DFT results

When HgZr2Mo (space group P4/mmm) is calculated with PET-OMat-S (machine-learned potential), the volume is 20 Å³ per atom.
We ran DFT (r2SCAN) on Cr8Ni (space group I4/mmm) and found that its volume is 11 Å³ per atom.
When W (space group Im-3m) (-0.5% uniaxial strain along [110]) is calculated with GFN1-xTB (tight binding), the volume is 17 Å³ per atom. When unstrained W (Im-3m) is measured, the volume is 15.85 Å³/atom (diffraction).
When MoPd8 (space group I4/mmm) (ε_biax = -0.75% in the (001) plane) is calculated with MACE-MPA-0 (machine-learned potential), the volume is 15 Å³ per atom.
We ran DFT (PBEsol) on Cu3AsS3Se (space group Cm) (-0.75% biaxial strain in the (010) plane) and found that its volume is 19 Å³ per atom.
We ran DFT (r2SCAN) on Zr3GaN (space group Cmcm) (-2% uniaxial deformation along [001]) and found that its volume is 17 Å³ per atom.
When BiCsSe2 (space group R-3m) is calculated with DFT (r2SCAN), the volume is 34 Å³ per atom.
When Ga4Al3P3Sb4 (space group R3m) is calculated with SevenNet-0 (machine-learned potential), the volume is 26 Å³ per atom.
When carborundum (space group P3m1) is calculated with DFT (PBEsol), the volume is 10 Å³ per atom. When SiC (R3m) is measured, the volume is 10.33 Å³/atom (diffraction).
When GeH3Cl (space group Cmc21) is calculated with HSE06+D3, the volume is 17 Å³ per atom.
We ran DFT (LDA) on Np2Pt2Tl (space group P4/mbm) (remark: not the ground state) and found that its volume is 21 Å³ per atom.
When TiPtS2Te2 (space group P2/m) is calculated with rev-vdW-DF2, the volume is 23 Å³ per atom.
We ran DFT (r2SCAN) on TiMoAl6 (space group Cmme) (at 8 GPa) and found that its volume is 14 Å³ per atom.
When Zr4N2O5 (space group I4cm) (ε_biax = +1% in the (110) plane) is calculated with r²SCAN+rVV10, the volume is 12 Å³ per atom.
We ran rev-vdW-DF2 on Pt3SeS3Te2 (space group P3m1) (P3m1 configuration, 67% heteroatomic pairs) and found that its volume is 20 Å³ per atom.
When HfNb2MoAs4 (space group Pmm2) is calculated with DFT (PBEsol), the volume is 17 Å³ per atom.